Computed values

KGaH2 (Cmcm) / PBEsol0 / calculated band gap 2.51 eV
RbLiH2I4 (I222) / HSE06 / calculated band gap 4.70 eV
ordered Sc0.5In0.5N (Amm2) / PBEsol / calculated band gap 0.74 eV
CuNiP (F-43m) / HSE06 / calculated band gap 0.00 eV
Mn2FeNi (Pmm2), at a pressure of 6 GPa / AM05 / calculated band gap 0.00 eV
BaAl2B2O7 (R32) / HSE06 / calculated band gap 4.16 eV; vs experimental value: optical gap = 6.19 eV
ordered InAs0.25P0.75 (Pm-3m), uniaxial strain ∥ [110]: -2% / r2SCAN+D3(BJ) / calculated band gap 0.00 eV
La3SbAs2 (Immm) / LDA / calculated band gap 0.00 eV
AlRhF6 (R-3), uniaxial strain ∥ [1-100]: -1.5% / HSE06 / calculated band gap 4.39 eV
Mg3Cd3Zn2O8 (P4mm) / HSE06 / calculated band gap 1.55 eV
LiC2HO2 (P-1) / HSE06 (remark: doubtful: the step to a band edge, which was taken from another method's bands, may not hold here) / calculated band gap 4.52 eV
HfTiMnRh (P4mm) / HSE06 / calculated band gap 0.00 eV
Ga3SeP2 (Immm) / HSE06 / calculated band gap 0.00 eV
Sr2MgAlIn2 (P1) / vdW-DF3-opt2 / calculated band gap 0.00 eV
CuNbO3 (C2/m), +1.6% biaxial strain parallel to (001) / rev-vdW-DF2 / calculated band gap 0.97 eV; vs experimental value: unstrained CuNbO3 (C2/m): band gap = 2.0 eV (approximate value)
LiLaO2 (R-3m) / HSE06 / calculated band gap 4.55 eV